HSEsol gives the (10-10) surface of Y3PdAl3Si2 in P-62m (11.8 Å film) a calculated band-gap energy of 0.00 eV.
r2SCAN+rVV10 gives a neutral Pb interstitial in VPbO3Cl in Pnma, no. 62 (48-atom cell) a net spin magnetisation per cell of 2 μB and a maximum site-projected spin moment of 0.724 μB.
DFT (r2SCAN) gives the (11-20) surface of Cd2NaCsSb2 in P-3m1, no. 164 (7.3 Å film) a surface energy γ of 0.36 J/m^2.
hybrid DFT (HSE06) predicts that Ti2NbVO8 in Imm2 has a net magnetization of 0.17 Bohr magnetons per atom.
DFT-PBEsol gives a Mg substitutional on Ge in NbGe2 in P3212, no. 153 (1 in 18) a D(E) averaged from about 0.4 eV below to about 0.4 eV above EF of 0.349 states/eV per atom.
DFT (r2SCAN) predicts that Al2ZnO4 in Cmcm, no. 63 has a hole conductivity effective mass (directional harmonic mean) of 1.454 m0.
hybrid DFT (HSE06) gives Y5CS5 in P-1, no. 2 a D(E) averaged from about 0.4 eV below to about 0.4 eV above EF of 0.180 states/eV per atom.
DFT (r2SCAN) predicts that PdNbSi in Pnma, no. 62 has an a-axis length of 6.466 Å, a unit-cell parameter b of 3.750 Å, a cell length c of 7.459 Å, a mass per unit volume of 8.352 g/cm3, an average nearest-neighbour interatomic distance of 2.509 Å and an average distance from Si to its 9 nearest neighbors of 2.596 Å. As measured, it has a = 6.43, b = 3.767, c = 7.444 Å (Guinier powder X-ray diffraction, on the paper's own axes).
DFT (r2SCAN) predicts that AlGa7N6As2 in P3m1, no. 156 has an a-axis length of 3.348 Å and a cell length c of 22.48 Å.
DFT-PBEsol predicts that the (110) surface of NaCl-type SnSe (14.7 Å film) has a surface energy γ of 0.44 J/m^2.
hybrid DFT (HSE06) predicts that a neutral vanadium monovacancy in V2NbC2 in R-3m, no. 166 (35-atom cell, from the pure elements) (remark: doubtful: it includes the strain energy of another functional's geometry) has a formation energy E_f of 4.30 eV.
PET-OMAD-S (machine-learned potential) predicts that the (10-10) surface of Sc3RhIn3Sn2 in P-62m (6.3 Å film) has a surface energy γ of 0.89 J/m^2.
SevenNet-l3i5 (machine-learned potential) predicts that Ca2SiO4 in C2/c, no. 15 has a ΔHf of -3.02 eV/atom. As measured, Ca2SiO4 (β, P21/c) has a formation enthalpy of -538 kcal/mol (single crystal, 298 K).
HSE03 gives the (001) surface of AgSr4 in I4/m, no. 87 (8.1 Å film) a work function φ of 2.64 eV.
rVV10 gives a neutral Cl monovacancy in PbLa2Cl2 in P-3m1, no. 164 (30-atom cell) a net spin magnetisation per cell of 0.998 μB and a maximum site-projected spin moment of 0.057 μB.
WC gives the (010) surface of AgCuNiSn in Ama2 (13.4 Å film) a D(E) averaged from about 0.2 eV below to about 0.2 eV above EF of 0.504 states/eV per atom.
SevenNet-0 (machine-learned potential) predicts that the (11-20) surface of CdGa2HfO6 in P-3m1 (3.4 Å film) has a surface energy γ of 0.47 J/m^2.
DFT (r2SCAN) gives Te substituting for I in Rb3OI in Pm-3m (1 in 7) an energy of substitution of 0.86 eV.
HISS gives a B substitutional on Te in 1T-PdTe2 (1 in 18) a D(E) averaged from about 0.4 eV below to about 0.4 eV above EF of 0.329 states/eV per atom.
DFT (r2SCAN) predicts that the (11-20) surface of SnPtMg2 in P63/mmc, no. 194 (11.5 Å film) has an average nearest-neighbour interatomic distance of 2.685 Å, a film thickness t from the outermost nuclear positions of 9.623 Å and a separation of the closest pair of atoms of 2.573 Å.
rev-vdW-DF2 gives a freestanding sheet of PtSn2S6 in C2/m, no. 12 (1 layer) an electron affinity (EA) of 5.06 eV.
hybrid DFT (HSE06) predicts that the (001) surface of Al6NbTi5 in Immm, no. 71 (11.9 Å film) (remark: doubtful: it includes the strain energy of another functional's geometry) has a surface energy γ of 1.81 J/m^2.
vdW-DF3-opt1 predicts that a S substitutional on Se (2-fold site) in Ga5P3Se3 in Pm, no. 6 (1 in 9) (remark: doubtful: it includes the strain energy of another functional's geometry) has an energy of substitution of -0.37 eV.
PET-OMat-S (machine-learned potential) predicts that the (010) surface of AuLa4Br5 in C2/m, no. 12 (6.1 Å film) has a surface energy γ of 0.42 J/m^2.
DFT (r2SCAN) gives the (101) surface of Rh2KP2 in I4/mmm, no. 139 (7.4 Å film) a D(E) averaged from about 0.2 eV below to about 0.2 eV above EF of 0.669 states/eV per atom.
PET-OMAD-S (machine-learned potential) predicts that Rh6Ti9Ta in P4/mmm, no. 123 (middle pair) has an energy of the pair relative to the two isolated defects of 0.005 eV.
DFT-PBEsol predicts that Zn2CoSc3 in P4/mmm, no. 123 (remark: doubtful) has a D(E) averaged from about 0.2 eV below to about 0.2 eV above EF of 0.724 states/eV per atom.
rev-vdW-DF2 gives Zr3S3Se2Te in Cm, no. 8 a ΔHf of -1.46 eV/atom.
DFT (r2SCAN) gives Pd substituting for Co (site 1 of 2) in Fe5Co3B8 in Cm (1 in 6) (remark: doubtful) an a-axis length of 10.94 Å, a unit-cell parameter b of 5.908 Å, a cell length c of 4.015 Å, a mean dopant–neighbour distance over the 7 closest atoms of 2.249 Å and a change in average atomic volume of 3.103 %.
DFT (r2SCAN) gives CoLaGe in P4/nmm, no. 129 a D(E) averaged from about 0.4 eV below to about 0.4 eV above EF of 0.679 states/eV per atom, a spin polarization near the Fermi level of 8.25 % and a maximum site-projected spin moment of 0.667 μB.
hybrid DFT (HSE06) predicts that Mo6W3Nb in P21/m, no. 11 has a calculated band-gap energy of 0.00 eV.
DFT (LDA) gives the (100) surface of Al2S3 in C2/m, no. 12 (7.4 Å film) an electron affinity (EA) of 4.86 eV.